r2SCAN meta-GGA gives the neutral V_Ag defect in AgCuSe2 (P42/ncm, No. 138) (Ag-rich) a formation energy of -0.15 eV.
r2SCAN meta-GGA gives interstitial He in Ti3NbC2 (R-3m) a binding energy of one added He atom of -1.95 eV, a volume that one added He atom takes up of 4.3 Å³ and a change of the cell's net moment with one He atom added of 0.00 μB.
HSE06 hybrid DFT gives Sr2SbCl (R-3m, No. 166) a computed least direct gap of 1.62 eV, a computed band gap with spin-orbit coupling of 1.43 eV, a density of 3.91 g/cm³ and an energy above competing phases of 95 meV/atom.
HSE06 hybrid DFT gives Mg2VO3 (I4/mmm) a volume of 9.5 Å³/atom.
r2SCAN meta-GGA predicts that Mg3Ga (Pm-3m, No. 221) has a computed band gap of 0.00 eV.
r2SCAN meta-GGA gives the (111) surface of Hf2In (I4/mcm) a surface energy of 1.58 J/m2.
r2SCAN meta-GGA predicts that dhcp samarium (remark: 4f moments left out; the magnetic order is undecided) has a net magnetic moment of 0.00 μB/atom.
r2SCAN meta-GGA gives Ba8SrAu4TaO16 (P1, No. 1) a density of 7.28 g/cm³, an energy above competing phases of 162 meV/atom and a cohesive energy of 4.97 eV/atom.
DFT (PBEsol) gives MgAuZn2 (P63mc, No. 186) a density of 8.74 g/cm³, an energy above competing phases of -13 meV/atom and a states at Fermi level of 0.23 per eV per atom.
DFT-LDA gives rock-salt titanium nitride (Fm-3m, No. 225) a formation energy of -2.15 eV/atom. In experiments on it, the formation enthalpy is -332.2 kJ/mol (rock-salt, 298 K).
a search for surface states (r2SCAN) gives Ga3O3(PO4) (R3m) (remark: a learned potential puts a cut that couldn't be used 0.56 J/m² lower) a computed reach of empty surface states into the gap of 0.47 eV and a computed reach of filled surface states into the gap of 1.06 eV.
r2SCAN+rVV10 predicts that copper zinc silicon selenide (Pmn21, No. 31) has a bulk modulus of 74 GPa.
DFT-LDA gives Y31TiAg32 (Im-3m, No. 229) a formation energy of -0.34 eV/atom.
r2SCAN meta-GGA predicts that ScTiGe4 (Amm2, No. 38) has a density of 6.17 g/cm³, an energy above competing phases of 36 meV/atom, a cohesive energy of 4.53 eV/atom and a states at Fermi level of 0.30 per eV per atom.
r2SCAN meta-GGA predicts that RhAsSe (P213, No. 198) has a formation energy of -0.66 eV/atom.
r2SCAN meta-GGA gives tantalum arsenide (Fm-3m, No. 225) (no spin) a density of 11.83 g/cm³, a cohesive energy of 5.41 eV/atom and a states at Fermi level of 0.761 per eV per atom.
r2SCAN meta-GGA predicts that TlAg7Al8S16 (P1, No. 1) (no spin) has a volume of 21.7 Å³/atom.
r2SCAN+rVV10 predicts that the (10-11) surface of LaNi4B (P6/mmm) (no spin) has a work function of 3.47 eV.
evGW0 predicts that ZrSnS3 (Pnma, No. 62) has a computed band gap of 1.93 eV. Experimentally, ZrSnS3 (Pnma) has a band gap of 1.16 eV (powder, optical measurement).
HSEsol predicts that NiIn15Te8S16 (Cm, No. 8) (remark: the magnetic order is undecided) has a net magnetic moment of 0.00 μB/atom.
RPBE predicts that a (131)-oriented surface of CaCuGe3 (Cmmm, No. 65) has an adsorption energy of N by RPBE of 0.69 eV.
r2SCAN+rVV10 gives Nb3As (P42/n) a mean surface energy of the equilibrium shape of 2.26 J/m², a share of the equilibrium shape on its main form of face of 38 %, a flatness of the equilibrium shape of 1, an elongation of the equilibrium shape of 1.16, a sphericity of the equilibrium shape of 0.94 and a formation energy of a 5 nm particle of -0.217 eV per atom.
r2SCAN+U gives Mg2MnWO6 (R3, No. 146) an energy of a vacancy of O in a face of 4.69 eV.
DD-r2SCANH with spin-orbit coupling predicts that NaAgAl2Se4 (I-4, No. 82) has a computed band gap of 3.47 eV.